Simulation summary

crystal  symmetry  system  theory  remark  total magnetic moment per atom [μB/atom]  lab value
orthorhombic PtFeO₄  Imm2, no. 44  -  GAM  -  0.00  -
BaCuMnSe3  P21/m  -  DFT-PBEsol  -  0.67  -
orthorhombic MnScGe  Pnma, no. 62  -  optPBE-vdW  not the ground state  0.74  -
UAsTe  P4/nmm  -  DFT-r2SCAN  -  0.85  UAsTe (I4/mmm): saturation moment per atom 0.43 μB (magnetization)
hexagonal CuNiEu₂As₂  P6̄m2, no. 187  -  rMS-RPBEl  -  2.24  -
orthorhombic FePd₃Co₂  Pmm2, no. 25  -1.5% uniaxial strain along [001]  AM05  -  1.24  -
tetragonal Al₅Ni₂RuCo₂  P4mm, no. 99  -  DFT-r2SCAN  -  0.08  -
B2 AlFe  -  -0.8% biaxial strain in the (111) plane  DFT-PBEsol  -  0.33  -
rhombohedral SnFeBiSrO₆  R3, no. 146  on the lattice of SrBiFeTiO6  LDA+U  -  0.50  -
rhombohedral ScSmP₂  R3̄m, no. 166  on the lattice of LaScP2  WC  -  1.30  -
rhombohedral MoCdF₆  R3̄, no. 148  +1.6% biaxial strain in the (0001) plane  WC  -  0.25  -
VPd5  Cmmm  -  SOGGA  -  0.08  -
tetragonal BiUTe  P4/nmm, no. 129  +3% biaxial strain in the (001) plane, other dimensions held  DFT-r2SCAN  -  0.94  unstrained BiUTe (P4/nmm): saturation moment per atom 0.7333 μB (single crystal, along c, 2 K, VSM magnetisation against field)
tetragonal Mn₄PbSe₂Te₃  I4̄m2, no. 119  -  DFT-r2SCAN  -  2.00  -
trigonal TiMn₂Ag₂Se₆  P3̄1m, no. 162  -  DFT-r2SCAN  -  0.73  -
cubic GaFeCr₂  F4̄3m, no. 216  -  mBEEF  doubtful  0.24  -